DFT results

[MACE-MPA-0 (machine-learned potential)] In4IrSc5 [P4/mmm]: bulk modulus B0 = 71 GPa
[HSE] delafossite ScCuO2 [R-3m], (11-20) surface, 4.8 Å film: calculated min. direct gap = 3.397 eV; vs lab value: bulk ScCuO2 (3-layer polytype, R-3m): optical gap 3.88 eV (powder, UV-vis absorption spectra)
[MACE-MPA-0 (machine-learned potential)] Al2In3PSb4 [Cm], (010) slab, 6.6 Å slab: surface energy = 0.41 J/m²
[r²SCAN] VSi2 (vanadium disilicide) [I4/mmm], neutral vanadium-on-Si antisite defect, supercell of 27 atoms: average outward movement of the atoms coordinating the defect site = 0.026 Å, max. displacement of host atoms = 0.044 Å